| crystal | symmetry | system | method | remark | result | measured |
|---|---|---|---|---|---|---|
| Li2Si | R-3m | -2% uniaxial strain along [0001] | MACE-MPA-0 (machine-learned potential) | - | E(ε) − E(0) 2.265 meV per atom; uniaxial stress σ (positive in tension) -2.154 GPa | - |
| FeNi$_{3}$ | #59 | - | DFT (LDA) | - | total magnetic moment per atom 1.10 μB per atom | FeNi3 (Cu3Au type, Pm-3m): saturation moment per atom 1.2 μB (ordered, approximate) |
| TaInSn$_{2}$O$_{6}$ | #123 | - | r²SCAN+rVV10 | - | m$_{e}$* 0.26 mₑ | - |
| Bi$_{2}$In$_{3}$Ag$_{3}$ | #6 | at a pressure of 4.5 GPa | DFT (r2SCAN) | - | lattice parameter a 5.644 Å; lattice parameter b 4.570 Å; cell parameter along the c axis 7.183 Å; theoretical density 9.830 g/cm3; average distance from each atom to its closest neighbor 2.861 Å; minimum first-shell coordination distance d$_{min}$ of Ag 2.790 Å | - |
| delafossite-type copper tantalum nitride | - | - | DFT (PBE) | - | calculated smallest valence-to-conduction band gap at the same k-point 0.757 eV | - |
| Cd8SSeTe6 | Pmm2 | -0.5% biaxial strain in the (100) plane | PET-OMAD-S (machine-learned potential) | - | E(ε) − E(0) 0.363 meV per atom; avg. in-plane stress (+ = tension) -0.347 GPa | - |
| potassium tritelluride | #62 | ε$_{biax}$ = +2.25% in the (001) plane | DFT (PBEsol) | - | first-shell K bond distance (max.) 3.875 Å; strain component in the direction normal to (001) -1.967 % | - |
| Ga$_{4}$Mn | #229 | (001) in-plane biaxial strain of +2.4%, no out-of-plane cell relaxation | DFT (PBEsol) | - | maximum local spin moment 1.172 Bohr magnetons; avg. in-plane stress (+ = tension) 5.190 GPa | Ga4Mn (Im-3m): ordered moment 0.8 μB (for Mn, at 1.5 K, by neutron powder diffraction, on a polycrystal) |
| epsilon-Ti2N | P42/mnm | +3% uniaxial strain along [100] | GFN1-xTB (tight binding) | - | average volume per atom 12.1 Å³/atom | unstrained Ti2N (P42/mnm): volume 12.37 Å³/atom (diffraction) |
| anatase hafnium oxide | - | (001) in-plane biaxial strain of -3%, no out-of-plane cell relaxation | PBE0@PBE | - | calculated smallest valence-to-conduction band gap at the same k-point 7.538 eV | unstrained HfO2 (monoclinic, P21/c): smallest direct gap 5.61 eV (powder, 300 K, diffuse reflectance) |
| WNbO$_{4}$ | #8 | - | DFT (r2SCAN) | doubtful: it includes the strain energy of another functional's geometry | ΔH$_{f}$ -2.25 eV/atom | - |
| In$_{2}$CuAsS$_{2}$ | #119 | - | PBE+D3(BJ) | doubtful: differences from other cells or methods may come from unequal k-meshes, smearings or other settings; without LO-TO splitting | highest-frequency Γ mode without LO–TO splitting 304 cm-1 | - |
| LiCs$_{2}$SbBr$_{6}$ | #38 | - | PET-MAD-S 1.6 (machine-learned potential) | without LO-TO splitting | highest-frequency Γ mode without LO–TO splitting 207 cm-1 | - |
| ZrSc$_{2}$MgO$_{6}$ | #123 | - | PBE0 | - | calculated smallest valence-to-conduction band gap at the same k-point 1.220 eV | - |
| alpha-bismuth oxide | #14 | ε$_{biax}$ = +3% in the (010) plane | DFT (PBEsol) | - | m$_{e}$* 0.70 mₑ | - |
| Pt3CoSi4 | P21/m | +1% biaxial strain in the (010) plane | DFT (LDA) | - | density of electronic states g(E) within roughly 0.4 eV on either side of the Fermi level 0.257 states/eV per atom; E(ε) − E(0) 2.295 meV per atom; avg. in-plane stress (+ = tension) 2.458 GPa | - |
| NiCoPt$_{2}$Si$_{4}$ | #6 | - | DFT (PBE) | - | average volume per atom 13.7 Å³/atom | - |
| Ba4Co2Sb2O9 | Fmmm | - | PBE+U | - | maximum local spin moment 2.260 Bohr magnetons | - |
| Zr$_{4}$CP$_{4}$ | #139 | - | PET-OMAD-S (machine-learned potential) | doubtful: the cell is unstable against strain in DFT | G$_{H}$ 16.95 GPa; Hill-averaged Young's modulus 47.83 GPa; C$_{11}$ 167.7 GPa; C$_{12}$ 77.67 GPa; C$_{13}$ 61.49 GPa; C$_{33}$ 103.2 GPa | - |
| CoAl$_{2}$ | #123 | - | DFT (LDA) | - | polycrystalline transverse sound velocity 4.396 km s⁻¹; Debye temperature from elastic wave velocities 600.4 K | - |
| AlGaIn6N8 | Pm, no. 6 | P = 9 GPa | HSE06@PBE | - | calculated smallest valence-to-conduction band gap at the same k-point 1.136 eV | - |
| Al$_{3}$Cu$_{3}$Ni$_{2}$ | #99 | - | DFT (PBE) | doubtful: it includes the strain energy of another functional's geometry | ΔH$_{f}$ -0.21 eV/atom | - |
| RuAl$_{2}$ | #225 | - | DFT (PBEsol) | - | average volume per atom 16.4 Å³/atom | - |
| ZrHfGeO$_{6}$ | #156 | - | DFT (PBEsol) | - | ΔH$_{f}$ -2.73 eV/atom | - |